Computed values

Task: estimate the r²SCAN+D4 result for Zr2CI2 in P3m1.
Answer: volume 23.2 Å³/atom

Q: What does r²SCAN give for spinel CdAl2O4?
A: The volume is 10.5 Å³/atom.

Task: estimate the r²SCAN result for BaWRe2N6 in Amm2.
Answer: volume 14.4 Å³/atom

Task: estimate the r²SCAN+U result for Ag2BiNi3O8 in P4332.
Answer: volume 12.1 Å³/atom

Q: What does r²SCAN give for NbP in I41md?
A: The volume is 16.0 Å³/atom.

Q: What does r²SCAN give for MgZn2O3 in P3m1?
A: The volume is 11.8 Å³/atom.

Q: What does r²SCAN give for Li2MgNb4O8 in R-3m?
A: The volume is 10.7 Å³/atom.

Task: estimate the HSE06 result for Mg5Hf2N6 in C222.
Answer: volume 13.2 Å³/atom

Q: What does r²SCAN give for CaGaB2O5(OH) in Pna2_1?
A: The volume is 10.7 Å³/atom.

Task: estimate the r²SCAN result for Zr10Co5Ir4CuSn2Bi8 in P2.
Answer: volume 20.8 Å³/atom

Task: estimate the r²SCAN+U result for WO3 in I-42d.
Answer: volume 16.9 Å³/atom
In the lab, WO3 (P21/c) shows a volume of 13.24 Å³/atom (diffraction).

Task: estimate the r²SCAN+rVV10 result for SnO(SeO3) in Pc.
Answer: volume 12.6 Å³/atom

Q: What does r²SCAN+rVV10 give for Na2SiC2O4F6 in P-3m1?
A: The volume is 16.9 Å³/atom.

Q: What does HSEsol give for CuSbTe2 in P3m1?
A: The volume is 27.5 Å³/atom.

Q: What does r²SCAN give for ScZr2C3 in C2/m?
A: The volume is 13.8 Å³/atom.

Task: estimate the r²SCAN result for Sc2Ti3N4 in Immm.
Answer: volume 11.3 Å³/atom